Computed values

HSE06 run on Sr2ScO3Cl [P4/nmm] finished: calculated band gap = 5.48 eV
r2SCAN run on HgZnSiTe4 [I-4, tetragonal] finished: formation energy = -0.26 eV per atom
PBE run on CsGeI3 [R3m], compare: elements finished: volume in PBE = 45.78 Å³ per atom, formation energy in PBE = -0.852 eV per atom [measured: volume 42.79 Å³/atom (293 K, diffraction)]
r2SCAN run on Nb2Zn [I4/mmm] finished: volume = 16.7 Å³ per atom
r2SCAN+rVV10 run on Ge5As2Te [Imm2, orthorhombic] finished: net magnetic moment = 0.00 μB per atom
r2SCAN+rVV10 run on BaMgTeSe [P63mc, hexagonal] finished: volume = 35.9 Å³ per atom
r2SCAN+U run on Mn2SiO4 [Pnma, orthorhombic] finished: largest altermagnetic splitting = 0.19 eV, mean altermagnetic splitting = 0.018 eV, lead of the best altermagnetic order over the best other = 2.2 meV per magnetic atom
r2SCAN+D4 run on SbSBr [Pmc21, orthorhombic] finished: net magnetic moment = 0.00 μB per atom
r2SCAN+U run on CrV7O8 [C2/m, monoclinic] finished: largest atomic moment = 2.99 μB, magnetisation = 0.00 T, lead of parallel spins over the best other order = -292 meV per magnetic atom
r2SCAN+rVV10 run on Ra3BiO3Br3 [Pnma] finished: net magnetic moment = 0.00 μB per atom
r2SCAN run on ScNbIn2 [P4/mmm, tetragonal] finished: density = 7.44 g/cm³, energy above competing phases = 111 meV/atom, cohesive energy = 4.05 eV/atom, states at Fermi level = 0.63 per eV per atom
HSE06 run on BaSi(BO3)2 [R-3c, rhombohedral] finished: calculated band gap = 6.72 eV
r2SCAN run on SrLaTiMoO6 [P-1, triclinic] finished: volume = 12.5 Å³ per atom
r2SCAN+rVV10 run on Zr2Te3I [P-3m1, trigonal] finished: volume = 31.1 Å³ per atom
r2SCAN run on Lu3GaO6 [Cmc21] finished: formation energy = -3.42 eV per atom
r2SCAN run on Mg2BN2H [Imm2, orthorhombic] finished: net magnetic moment = 0.00 μB per atom
PBE run on ScRu2 [Fd-3m, cubic] finished: volume = 16.4 Å³ per atom
r2SCAN+rVV10 run on Tl2Ni3F8 [R-3m] finished: net magnetic moment = 0.46 μB per atom
r2SCAN+rVV10 run on GaCl [Cmcm] finished: formation energy = -0.79 eV per atom
r2SCAN run on TlYI4 [P21/c, monoclinic] finished: calculated least direct gap = 3.31 eV
r2SCAN+U run on Cs2FeF6 [I4/mmm, tetragonal] finished: energy to give off F2 = 1.57 eV per molecule, mass that the first step gives off as F2 = 4.4 %
r2SCAN run on Cu5ScS4 [Pm, monoclinic] finished: formation energy = -0.68 eV per atom
r2SCAN run on La3Au4Si4 [Pmmn] finished: density = 9.12 g/cm³, energy above competing phases = 34 meV/atom, cohesive energy = 4.83 eV/atom, states at Fermi level = 0.49 per eV per atom
HSE06 run on ZnHfN2 [P3m1] finished: calculated least direct gap = 3.69 eV, calculated band gap with spin-orbit coupling = 3.31 eV, density = 9.32 g/cm³, energy above competing phases = -45 meV/atom